DFT results

DFT-r2SCAN run on K2YScO4 [P2/m] finished: formation energy = -3.00 eV atom⁻¹
DFT-PBEsol run on Pd3CdPbS2 [#166] finished: resistivity ρ at 300 K = 37.0 uOhm cm
DFT-r2SCAN run on NaAuIn2 [Cmcm] finished: crystallographic density Dx = 8.07 g cm⁻³, formation energy with respect to competing phases = -46 meV atom⁻¹, DOS(EF) = 0.31 per eV per atom
DFT-r2SCAN run on HoCuAsH [#129] finished: atomic volume = 14.4 Å^3/atom
DFT-r2SCAN run on LiIr2Ge [#225] finished: ρph(300 K) along the best-conducting direction (r2SCAN) = 2.89 uOhm cm, ρ_max/ρ_min over crystal directions in r2SCAN = 1, r2SCAN electron-phonon resistivity at 77 K in the Ziman approximation = 0.47 uOhm cm, r2SCAN relative temperature coefficient of the electron-phonon resistivity, d(ln ρ)/dT, at room temperature = 0.368 % per K, electron mean free time in the Drude model at room temperature = 31.2 fs, plasma energy ħω_p (r2SCAN) = 7.37 eV
DFT-r2SCAN run on Na3H(OH)2 [#5] finished: crystallographic density Dx = 2.01 g cm⁻³, formation energy with respect to competing phases = 17 meV atom⁻¹, atomization energy per atom = 3.13 eV atom⁻¹
phonons alone in r2SCAN, at 300 K run on delta-yttrium dihydride finished: electron λ_mfp(300 K) = 9.5 nm
r2SCAN with independent particles and HSE06's gap run on stannous bromide [#62] finished: polarization anisotropy of the absorption onset = 0.34 eV
DFT-r2SCAN run on Na3NbO4 [I-43m] finished: atomic volume = 13.2 Å^3/atom; vs experiment: Na3NbO4 (C2/m): volume 12.16 Å³/atom (20 K, diffraction)
DFT-r2SCAN run on NaAlTi3O8 [#8] finished: formation energy = -3.19 eV atom⁻¹
DFT-r2SCAN run on InAlSiS4 [#23] finished: crystallographic density Dx = 2.74 g cm⁻³, atomization energy per atom = 4.10 eV atom⁻¹
DFT-HSE06 run on KSr2GaTe4 [#121] finished: calculated energy band gap = 2.31 eV
DFT-r2SCAN run on Ca3Au [#62] finished: net magnetic moment μ = 0.00 μ_B/atom
r2SCAN, initial state alone run on BaNb4O6 [#123], element: O finished: site-averaged O 1s BE (initial-state approximation) = 530.16 eV, span of 1s core-level energies over all oxygen sites without final-state effects = 1.54 eV
DFT-r2SCAN run on alpha-cristobalite silicon dioxide [#92] finished: ion-clamped dielectric constant (r²SCAN) = 2.20; vs experiment: electronic permittivity 2.2 (along c)
DFT-HSE06 run on thallium(I) arsenate [#44] finished: formation energy = -1.03 eV atom⁻¹
DFT-r2SCAN run on KTlTe3 [#44] finished: formation energy = -0.54 eV atom⁻¹
DFT-r2SCAN run on Sr2TaReO6 [#225] finished: net magnetic moment μ = 0.20 μ_B/atom
DFT-PBE run on Li5Hg2Bi5 [#99] finished: net magnetic moment μ = 0.00 μ_B/atom
r2SCAN+rVV10 run on Sr2Y5As5 [#139] finished: formation energy = -1.49 eV atom⁻¹
DFT-r2SCAN run on KAlSi [#129] finished: electrical resistivity of a square nanowire 8 nm wide at room temperature (r2SCAN) = 89.6 uOhm cm
r2SCAN+rVV10 run on zinc tetracyanoplatinate [#132] finished: atomic volume = 18.9 Å^3/atom
DFT-HSE06 run on calcium diphosphate [#12] finished: optical dielectric constant = 2.55, min. optical phonon freq. (Γ point) = 97 cm^-1, maximum zone-center phonon frequency with LO-TO splitting = 1232 cm^-1
r2SCAN+rVV10 run on dicesium plutonium hexachloride [#164] finished: largest local moment = 3.85 μ_B, Js = 0.16 T, E(lowest non-FM order) − E(FM) = 1 meV per magnetic atom
DFT-r2SCAN run on MnSiP [#64] finished: atomic volume = 12.2 Å^3/atom
r2SCANh run on copper iron selenide [#122] finished: electronic band gap (r2SCANh hybrid meta-GGA) = 1.23 eV, difference between the direct and fundamental band gaps (r2SCANh) = 0.11 eV
DFT-r2SCAN run on scandium oxyiodide [#59] (remark: or more) finished: electron effective mass in the heaviest direction = 50 mₑ, effective hole mass mh* along the direction of largest mass = 50 mₑ
r2SCAN+rVV10 run on Ga5Sn2As7I2 [#44] finished: effective hole mass mh* along the direction of largest mass = 5.35 mₑ, splitting between the top two valence bands at the VBM = 0.08 eV, minimum energy separation to the next conduction band for states near the CBM = 0.41 eV, minimum splitting between the top two valence bands near the VBM = 0.01 eV, average in-plane electron effective mass = 0.12 mₑ
DFT-r2SCAN run on LiAlF4 [Cccm], gap: HSE06, wavelength: 589, thickness: 500 finished: calculated Kane energy EP of the lowest direct interband transition = 0.00 eV
DFT-r2SCAN run on CsSbO2 [P-4] finished: crystallographic density Dx = 4.62 g cm⁻³, formation energy with respect to competing phases = 34 meV atom⁻¹, atomization energy per atom = 3.83 eV atom⁻¹
DFT-PBEsol run on Sr2PtZnGe2 [P-6m2] finished: crystallographic density Dx = 6.75 g cm⁻³, DOS(EF) = 0.77 per eV per atom
DFT-r2SCAN run on TiPN3 [#15] finished: net magnetic moment μ = 0.00 μ_B/atom